When neutral V_Ni in Y2IrNiAl [Imm2] (30-atom supercell) is calculated with r2SCAN, the average outward displacement of the defect's nearest neighbors is 0.031 Å and the maximum host-atom displacement is 0.111 Å.

When neutral Li_i in LiAg3I4 [I-42m] (32-atom simulation cell, with respect to the elemental phases) is calculated with optPBE-vdW (remark: doubtful: it includes the strain energy of another functional's geometry), the E_f is 0.3 eV.

We ran r2SCAN on NaLi2CoF6 [R3] and found that its maximum atom-resolved spin moment is 3.237 μB.

When MgY2ScC [P4/mmm] is calculated with HSE06, the density of states N(E) averaged over approximately EF ± 0.4 eV is 0.655 states/eV per atom.

We ran PBEsol on KHgTlTe [F-43m] (remark: doubtful) and found that its average ε∞ is 13.19 and its mean long-wavelength refractive index is 3.631.

We ran r2SCAN on a neutral Te-on-S antisite (site 3 of 4) in Pt5S4Se3Te3 [P3m1] (45-atom cell) and found that its density of states N(E) averaged over approximately EF ± 0.4 eV is 0.254 states/eV per atom.

When neutral V_Se (site 2 of 3) in Cd2Hg2SSe3 [P3m1] (32-atom supercell) is calculated with HISS, the calculated maximum bandgap in the neighbourhood of the Fermi energy is 1.722 eV and the calculated HOMO-LUMO gap is 1.722 eV.

In the lab, TiTe2 (1T-CdI2 type, P-3m1) shows a work function of 5.5 eV ((001) face, very-low-energy electron diffraction). When a sheet of TiTe2 [R-3m] (4-layer stack) is calculated with LDA, the WF is 5.2 eV.

When the clinopyroxene CoGeO3 (001) surface (7.4-Å-thick slab) is calculated with PET-OMat-S (machine-learned potential), the E_surf is 1.1 J/m^2.

We ran LDA on Mo_Bi (site 2 of 3) in Bi3Te2Se [P-3m1] (1 of 18 replaced) (remark: doubtful: the moment doesn't fit the electron count, so bands are partly filled on this k-mesh) and found that its calculated HOMO-LUMO gap is 0.000 eV.

We ran r²SCAN+SOC on the (110) surface of NbCu2Zn3 [P4/mmm] (6.0 Å film) (remark: doubtful) and found that its density of states N(E) averaged over approximately EF ± 0.2 eV is 0.666 states/eV per atom.

We ran PBEsol+DMFT on the Y3MnAl3Ge2 (10-10) surface [P-62m] (17.9-Å-thick slab) (remark: not the ground state) and found that its largest persistent d-electron local moment in the paramagnet is 2.624 μB and its largest unscreened (instantaneous) d-shell local moment is 2.988 μB.

When Ga_Pb in Ca5Pb3 [P63/mcm] (1 of 12 replaced) is calculated with BEEF-vdW (remark: doubtful: it includes the strain energy of another functional's geometry), the substitutional energy is 0.4 eV.

When FeAlGe [P4/nmm] is calculated with r2SCAN, the density of states N(E) averaged over approximately EF ± 0.4 eV is 0.604 states/eV per atom.

We ran TM on BaZnAl2 [R-3m] (remark: doubtful: it includes the strain energy of another functional's geometry) and found that its ΔHf is -0.1 eV atom⁻¹.

We ran PBEsol on the (010) surface of SrAu2SnSe4 [I222] (11.8 Å film) and found that its E_surf is 0.3 J/m^2.

When neutral V_Sb (4-fold site) in Ba2Pd4SnSb3 [P-4m2] (30-atom supercell) is calculated with r²SCAN+SOC, the density of states N(E) averaged over approximately EF ± 0.4 eV is 0.541 states/eV per atom.

When the Ti4C3Bi (11-20) surface [R-3m] (7.9-Å-thick slab) is calculated with HSE12, the density of states N(E) averaged over approximately EF ± 0.2 eV is 0.335 states/eV per atom.

We ran HSEsol on HgZn4Te5 [I-4m2] and found that its calculated minimum vertical band gap is 1.432 eV.

When Mn2FePdNi8 [Amm2] is calculated with PBEsol+DMFT, the largest persistent d-electron local moment in the paramagnet is 3.637 μB and the largest unscreened (instantaneous) d-shell local moment is 3.777 μB.

We ran HSE12s on the (001) surface of YRu4P2 [P42/mnm] (5.6 Å film) and found that its WF is 4.4 eV.

When neutral V_Ge (site 1 of 2) in Ge3Si3N8 [P3] (28-atom simulation cell, with respect to the elemental phases) is calculated with SevenNet-0+D3(BJ) (machine-learned potential), the E_f is 8.8 eV.

We ran r2SCAN on Hf2Mn3Ge [P63/mmc] (remark: doubtful; without LO-TO splitting) and found that its top zone-centre optical mode is 345 1/cm.

When the Hf2Au2In (100) surface [P42/mnm] (11.2-Å-thick slab) is calculated with vdW-DF-cx, the WF is 4.0 eV.